{"formula": "GaPd4", "sg": "No. 65", "xc": "PBEsol", "density of states within about 0.2 eV of the Fermi level [states/eV per atom]": 0.544, "shear modulus (Hill average) [GPa]": 50.48, "Young's modulus (Hill average) [GPa]": 137.6, "Poisson's ratio (Hill average)": 0.363, "longitudinal speed of sound in a polycrystal [km/s]": 4.702, "transverse speed of sound in a polycrystal [km/s]": 2.179}
{"formula": "AgF (silver monofluoride)", "sg": "No. 194", "case": "+2.4% biaxial strain in the (0001) plane", "xc": "r2SCAN", "volume [Å³/atom]": 14.5, "measured": "unstrained AgF (Fm-3m): volume 14.89 Å³/atom (diffraction)"}
{"formula": "Pt3Nb", "sg": "No. 221", "case": "+1% biaxial strain in the (001) plane, other dimensions held", "xc": "PBEsol", "density of states within about 0.2 eV of the Fermi level [states/eV per atom]": 1.377, "mean Fermi velocity [10⁵ m/s]": 2.341, "energy relative to the unstrained cell [meV/atom]": 5.752, "mean in-plane stress, positive in tension [GPa]": 5.728}
{"formula": "WZrSiGe", "sg": "Pmm2", "xc": "PBEsol", "energy of formation [eV/atom]": -0.23}
{"formula": "Ni2TaTiSi2", "sg": "No. 38", "xc": "r²SCAN+rVV10", "volume [Å³/atom]": 13.4}
{"formula": "AlCuNi2", "sg": "No. 139", "case": "-0.5% biaxial strain in the (001) plane", "xc": "LDA", "density of states within about 0.2 eV of the Fermi level [states/eV per atom]": 0.325, "mean Fermi velocity [10⁵ m/s]": 6.761, "energy relative to the unstrained cell [meV/atom]": 0.331, "mean in-plane stress, positive in tension [GPa]": -0.748}
{"formula": "MgCaBaTe3", "sg": "No. 63", "case": "-3% biaxial strain in the (100) plane", "xc": "r2SCAN", "volume [Å³/atom]": 33.5}
{"formula": "AuK5O2Se", "sg": "No. 123", "xc": "r2SCAN", "remark": "doubtful", "hole mass (harmonic mean over directions) [m_e]": 2.276}
{"formula": "In4SnSe7", "sg": "No. 164", "xc": "rVV10", "elastic constant C44 [GPa]": 11.07, "Poisson's ratio (Hill average)": 0.323}
{"formula": "Au4H4SeS3", "sg": "No. 8", "xc": "rVV10", "bulk modulus [GPa]": 23}
{"formula": "RhTlLi2O4", "sg": "No. 10", "xc": "r²SCAN+D3(BJ)-ATM", "mean electronic relative permittivity": 6.150, "long-wavelength refractive index (mean over directions)": 2.480}
{"formula": "SnRaCl3F3", "sg": "No. 1", "xc": "HSEsol", "theoretical band gap [eV]": 4.90}
{"formula": "Sn2GeSi", "sg": "P-4m2", "case": "-1.5% biaxial strain in the (001) plane", "xc": "GFN1-xTB (tight binding)", "energy relative to the unstrained cell [meV/atom]": 2.792, "mean in-plane stress, positive in tension [GPa]": -1.068}
{"formula": "ZnIr2Ti", "sg": "No. 123", "xc": "PBEsol", "elastic constant C33 [GPa]": 301.9, "elastic constant C44 [GPa]": 129.8, "Drude plasma energy (mean over directions) [eV]": 3.065, "Drude plasma energy (in the basal plane) [eV]": 2.848, "Drude plasma energy (along c) [eV]": 3.459, "resistivity times mean free path, ρλ (mean over directions) [10⁻¹⁶ Ω m²]": 33.91}
{"formula": "TiVCN", "sg": "No. 160", "case": "at 5 GPa", "xc": "r2SCAN", "lowest optical phonon at the zone centre (negative if imaginary) [cm⁻¹]": 195.8}
{"formula": "NiTiAs", "sg": "No. 194", "xc": "HSE06", "theoretical band gap [eV]": 0.00}
{"formula": "ZrLa2MgO6", "sg": "No. 146", "xc": "DD-RSH-CAM", "theoretical smallest direct gap [eV]": 7.510}
{"formula": "ZnVCaF6", "sg": "No. 149", "case": "+3.6% biaxial strain in the (0001) plane, other dimensions held", "xc": "r2SCAN", "lowest optical phonon at the zone centre (negative if imaginary) [cm⁻¹]": 125.9}
{"formula": "MgGeO3 (magnesium metagermanate)", "sg": "No. 155", "xc": "rigid-ion Morse (force field)", "shear modulus (Hill average) [GPa]": 96.62, "Young's modulus (Hill average) [GPa]": 249.2, "elastic constant C11 [GPa]": 326.7, "elastic constant C12 [GPa]": 139.2, "elastic constant C13 [GPa]": 110.9, "elastic constant C33 [GPa]": 401.6}
{"formula": "α-titanium", "case": "+1.2% biaxial strain in the (10-10) plane", "xc": "r2SCAN", "volume [Å³/atom]": 17.5, "measured": "unstrained Ti (P63/mmc): volume 17.64 Å³/atom (diffraction)"}
{"formula": "H4SnNBr3", "sg": "No. 146", "xc": "MACE-MPA-0 (machine-learned potential)", "remark": "without LO-TO splitting", "top optical phonon [cm-1]": 3222}
{"formula": "ZnNiPdCa2", "sg": "No. 44", "case": "+3% biaxial strain in the (001) plane", "xc": "r²SCAN+rVV10", "volume [Å³/atom]": 20.5}
{"formula": "LiScBaSSe2", "sg": "No. 63", "case": "-1% biaxial strain in the (100) plane", "xc": "HSE06", "theoretical smallest direct gap [eV]": 2.371, "energy relative to the unstrained cell [meV/atom]": 1.603, "mean in-plane stress, positive in tension [GPa]": -1.112}
{"formula": "PtCuAgZn", "sg": "P4mm", "xc": "PBEsol", "phonon-limited resistivity at 300 K [μΩ cm]": 4.8}